Crystal & Symmetry & System & Method & Remark & Result & measured \\
\hline
tetragonal SrCu$_2$O$_2$ & I4$_1$/amd & biaxial ε$_∥$ = +2%, (100) plane & HLE16 & - & hole eff. mass (directional harmonic avg.) 1.403 m_e & - \\
monoclinic RhNiSi$_3$Ge & P2/m & - & LDA & doubtful: the average over energy may be far from the value at the Fermi level itself, and can even change the other way & N(E) within ~0.4 eV of E$_F$ 0.274 states/eV per atom & - \\
cubic Ag$_3$Cd & Pm$\bar{3}$m & keeping the Ag$_3$In lattice & PET-OMAD-S (machine-learned potential) & - & polycrystalline P-wave velocity 3.545 km/s; polycrystalline shear wave velocity 1.749 km/s; Debye temperature from elastic constants 224.1 K & - \\
rhombohedral Cd$_3$Be$_2$Se$_4$Te & R3m & - & r²SCAN & - & atomic volume 25 Å^3/atom & - \\
rhombohedral Rb$_3$NbSeTe$_3$ & R3m & - & r²SCAN & - & C44 5.12 GPa & - \\
hexagonal VMnCo$_6$ & P$\bar{6}$m2 & - & RPA@r²SCAN & doubtful: it includes the strain energy of another functional's geometry & ΔH$_f$ 0.0 eV atom⁻¹ & - \\
Y2Co2In & Immm & - & PET-OMat-S (machine-learned potential) & without LO-TO splitting & highest Γ-point phonon frequency 239 1/cm & - \\
monoclinic Sn$_2$Ge$_3$STe$_4$ & C2/m & - & r²SCAN & - & computed E$_g$ 0.2 eV & - \\
brookite TiO2 & Pbca & -0.75% uniaxial strain along [100] & PBEsol & - & atomic volume 11 Å^3/atom & unstrained TiO2 (Pbca): volume = 10.72 Å³/atom (diffraction) \\
orthorhombic Hf$_3$TiN$_2$ & Amm2 & biaxial ε$_∥$ = -0.5%, (001) plane & r²SCAN & - & d$_{max}$ from Ti to its first coordination shell 2.127 Å; (001) out-of-plane strain 0.293 % & - \\
cubic LaAlO3 & Pm-3m & +2% biaxial strain in the (001) plane & PBEsol+D3(BJ) & - & energy difference ΔE with respect to the unstrained lattice 10.67 meV atom⁻¹; average in-plane stress (tensile positive) 7.774 GPa & - \\
monoclinic Pb$_2$Sn$_2$AsSb$_3$ & C2 & keeping the Cd$_2$Sn$_2$AsSb$_3$ lattice & HSE06 & - & computed E$_g$ 0.0 eV & - \\